Computed values

PBEsol gives lithium bismuth selenide (LiBiSe2) (#160) a mean atomic volume of 29.5 Å³ per atom.

PET-MAD-S 1.6 (machine-learned potential) gives IrPS (#31) a mean atomic volume of 15.7 Å³ per atom.

PBEsol predicts that Ti2SiO6 (C2) (-2% uniaxial strain along [001]) has a mean atomic volume of 16.4 Å³ per atom.

PET-OMat-S (machine-learned potential) gives TaNb2N3 (P-6m2) (+3% biaxial strain in the (0001) plane) a mean atomic volume of 11.6 Å³ per atom.

PBEsol predicts that VMoN2 (P-3m1) has a mean atomic volume of 9.1 Å³ per atom.

PET-MAD-S 1.6 (machine-learned potential) predicts that titanium vanadium molybdenum silicide (Ti2VMoSi8) (#21) has a mean atomic volume of 13.3 Å³ per atom.

PET-OMat-S (machine-learned potential) gives intermetallic Fe2Co2Pd (#107) (biaxially strained by +2.25% in the (100) plane) a mean atomic volume of 12.5 Å³ per atom.

revPBE gives Ti4MoN5 (P-6m2) a mean atomic volume of 10.0 Å³ per atom.

WC gives manganese sulfide (MnS) (#166) (+0.8% [0001] uniaxial strain) a mean atomic volume of 16.3 Å³ per atom. Measurements on unstrained MnS (F-43m) find a volume of 21.95 Å³/atom (diffraction).

PW91 gives Li4H3O3Cl (#11) a mean atomic volume of 11.5 Å³ per atom.

GFN1-xTB (tight binding) gives TiO2-II a mean atomic volume of 9.2 Å³ per atom. In experiments on TiO2 (P42/mnm), the volume is 10.41 Å³/atom (diffraction).

WC predicts that rock-salt SrS (+1% [001] uniaxial strain) has a mean atomic volume of 27.0 Å³ per atom. When unstrained SrS (Fm-3m) is measured, the volume is 27.26 Å³/atom (diffraction).

LDA predicts that Fe2Co3Ni3 (P-4m2) (-0.5% biaxial strain in the (001) plane) has a mean atomic volume of 10.2 Å³ per atom.

SevenNet-0 (machine-learned potential) gives anatase-type ZrO2 (I41/amd) a mean atomic volume of 14.9 Å³ per atom. In the lab, ZrO2 (P21/c) shows a volume of 11.74 Å³/atom (diffraction).

PBEsol gives GeAs2S2Te2 (#8) a mean atomic volume of 25.5 Å³ per atom.

PBEsol gives SnOSe (#8) a mean atomic volume of 20.3 Å³ per atom.

revPBE gives tin zinc oxide (SnZnO2) (#156) a mean atomic volume of 16.4 Å³ per atom.

MACE-MPA-0 (machine-learned potential) gives NaInB2C2 (P-3m1) (at 3 GPa) (remark: doubtful: it relaxed to a cell whose proportions differ from the given one's by over 8%) a mean atomic volume of 11.6 Å³ per atom.

r²SCAN gives SnSi2Ge3 (#9) (biaxially strained by -0.75% in the (001) plane) a mean atomic volume of 23.2 Å³ per atom.

SevenNet-0 (machine-learned potential) gives ordered GeS0.5Te0.5 (#8) (biaxially strained by +1% in the (001) plane) a mean atomic volume of 26.4 Å³ per atom.

rev-vdW-DF2 predicts that lead tin oxide (PbSn2O3) (#129) (+0.75% [001] uniaxial strain) has a mean atomic volume of 19.0 Å³ per atom.

PBE gives rhodochrosite (MnCO3) (R-3c) (-1.5% biaxial strain in the (10-10) plane) a mean atomic volume of 10.4 Å³ per atom. Measurements on unstrained MnCO3 (R-3c) find a volume of 10.28 Å³/atom (diffraction).

PBEsol gives cubic SrZrO3 (Pm-3m) a mean atomic volume of 14.0 Å³ per atom. Experiment gives SrZrO3 (Pnma) a volume of 13.79 Å³/atom (diffraction).

GFN1-xTB (tight binding) gives Si2CGe (Pm) (+0.8% uniaxial strain along [001]) a mean atomic volume of 16.8 Å³ per atom.